Calculated properties

nickel orthosilicate in Fd-3m, No. 227 | PBEsol, at 300 K with vibrations, on the crystal relaxed again in that | atomic volume: 9.3 Å3/atom; vs experimental value: volume 9.30 Å³/atom (296 K, diffraction)
Cu$_2$CdSiS$_4$ in Pmn2$_1$, No. 31 | B3LYP | calculated smallest valence-to-conduction band separation at the same k-point: 2.45 eV; vs experimental value: band gap 2.52 eV (powder, UV/Vis/NIR diffuse reflectance)
BaPd(IO3)4 in P1, on the r2SCAN structure | G0W0@r2SCAN, plus r2SCAN's shift by spin-orbit coupling | calculated smallest valence-to-conduction band separation at the same k-point: 4.11 eV; vs experimental value: band gap 1.97 eV (UV-vis diffuse reflectance)
potassium dimolybdate in P-1, No. 2 | DFT (LDA) | formation energy: -2.34 eV per atom
BaNd$_2$ZnO$_5$ in I4/mcm, No. 140 | B3LYP | formation energy: -3.00 eV per atom
Cr2GeC MAX phase in P63/mmc | optB88-vdW | formation energy: -0.09 eV per atom
L21 Ru$_2$MnGa | r2SCAN+rVV10 | atomic volume: 13.1 Å3/atom
osmium tetroxide in C2/c, No. 15 | r2SCAN+rVV10, corrected for spin-orbit coupling | calculated smallest valence-to-conduction band separation at the same k-point: 3.68 eV
calcium iridate in Cmcm, No. 63 | vdW-DF3-opt2 | bulk modulus: 172 GPa; vs experimental value: bulk modulus 181 GPa (single crystal, single-crystal compression to 8 GPa)
hcp cobalt | DFT-HSE06 | a-axis length: 2.499 angstrom | c lattice constant: 4.468 angstrom; vs experimental value: a = 2.502, c = 4.059 Å (α, hcp)
BaSm2ZnO5 in Pnma | RPBE | formation energy: -2.62 eV per atom
trirutile zinc antimonate | SCAN | a-axis length: 4.681 angstrom | c lattice constant: 9.295 angstrom; vs experimental value: a = 4.66, c = 9.24 Å (tetragonal)